Calculated properties

At the hybrid DFT (HSE06) level, chalcopyrite cadmium tin phosphide (space group I-42d) shows a unit cell dimension a of 5.937 Å and a lattice parameter c of 11.57 Å. Measurements on it find a = 5.9 Å.
At the PBEsol+DMFT level, Co4Pd3Ni3 (space group P3m1) shows a largest persistent d-electron local moment in the paramagnet of 1.464 μ_B and a max. d-shell μ_inst of 1.843 μ_B.
At the r2SCAN+SOC level, a (110) slab of NbIr8 (space group I4/mmm) (5.8 Å film) shows a work function φ of 5.2 eV.
At the vdW-DF3-opt1 level, a freestanding sheet of NbTeI3 (space group P2/c) (2 layers) shows a calculated lowest direct bandgap of 0.553 eV.
According to DFT-PBEsol, Y2PtCu4Ga3 (space group P-4m2) has a mean density of states in a window of roughly ±0.4 eV centred on E_F of 0.538 states/eV per atom.
According to HSE06+D3, a freestanding sheet of SrH2S2 (space group P-3m1) (1 layer) has a geometric thickness (center to center of the outermost atoms) of 5.391 Å and a unit cell dimension a of 4.656 Å.
According to DFT (r2SCAN), the (001) surface of WMo2O6 (space group P42/mnm) (4.0 Å film) has a mean nearest-neighbour distance of 1.952 Å, a film thickness measured between the outermost atomic centers of 2.546 Å and a min. internuclear distance of 1.935 Å.
According to SevenNet-0 (machine-learned potential), TiW2NbO8 (space group Cmmm) (remark: doubtful: it relaxed to a cell whose proportions differ from the given one's by over 8%) has an average volume per atom of 12 Å³/atom.
At the r2SCAN+SOC level, ordered SnSe0.25Te0.75 (space group Cmmm) shows a calculated HOMO-LUMO energy gap ΔE_HL of 0.000 eV.
At the r2SCAN+rVV10 level, a (11-20) slab of Ir3Pt (space group R-3m) (5.5 Å film) shows a mean density of states in a window of roughly ±0.2 eV centred on E_F of 1.531 states/eV per atom.
At the hybrid DFT (HSE06) level, a (010) slab of Sr3Mg2Al4 (space group C2/m) (9.6 Å film) (remark: doubtful: it includes the strain energy of another functional's geometry) shows a surface energy σ of 0.7 J m-2.
At the DFT (r2SCAN) level, Se at the Br position (Se_Br) in actinium oxybromide (space group P4/nmm) (25% Se) shows a total spin moment per cell of 1 μ_B and a maximum atom-resolved spin moment of 0.653 μ_B.
At the HSE06+D3 level, a freestanding sheet of TeSe2 (space group C2/m) (4 layers) shows an electron affinity of 3.9 eV.
According to MACE-MPA-0 (machine-learned potential), Pt4Cu (space group I4/m) has a C44 of 83.96 GPa, an isotropic Poisson ratio (VRH) of 0.372, a speed of sound (longitudinal, polycrystalline) of 4.078 km/s, a transverse sound velocity v_t of the polycrystalline aggregate of 1.841 km/s and a Debye temperature from elastic constants of 250.8 K.
At the r2SCAN+D3(BJ) level, ScSbSeTe2 (space group C2/m) shows a m_e* of 0.55 m0.
According to mBEEF, Rh substituting for Ir in Mg4IrZn (space group I4/m) (1 in 10) has a mean density of states in a window of roughly ±0.4 eV centred on E_F of 0.420 states/eV per atom.
According to DFT (r2SCAN), Pb4SnSe2Te3 (space group Imm2) has a m_e* of 0.15 m0.
At the DFT (LDA) level, Se substituting for S in cubic TiS2 (space group Fd-3m) (12.5% Se) (remark: doubtful: the k-points may have missed a band edge, or a crossing of bands) shows a calculated HOMO-LUMO energy gap ΔE_HL of 0.060 eV.
At the DFT-PBEsol level, a (110) slab of MgLaYAl (space group F-43m) (5.3 Å film) shows a work function φ of 3.2 eV.
At the DFT (r2SCAN) level, a (10-10) slab of Zr3Ni4Si2 (space group P-62m) (21.8 Å film) shows a mean density of states in a window of roughly ±0.2 eV centred on E_F of 0.886 states/eV per atom.
According to hybrid DFT (HSE06), Cl at the Se position (Cl_Se) (site 2 of 2) in a sheet of ordered MoS1.25Se0.5Te0.25 (1 in 8) has a substitution energy E_sub of 1.0 eV.
According to DFT (LDA), Pd3Sb2 (space group Ibam) has a mean density of states in a window of roughly ±0.2 eV centred on E_F of 0.405 states/eV per atom.
According to mBEEF, CuSbSF2 (space group Cmcm) has a calculated bandgap energy of 2.0 eV.
According to DFT (r2SCAN), RbMoPO5Cl (space group P4/nmm) has a unit cell dimension a of 6.481 Å, a lattice parameter c of 7.514 Å, a density ρ of 3.449 g/cm^3, a mean nearest-neighbour distance of 1.853 Å and a min. internuclear distance of 1.534 Å. Measurements on it find a = 6.459, c = 7.459 Å (tetragonal, 293 K, single crystal XRD).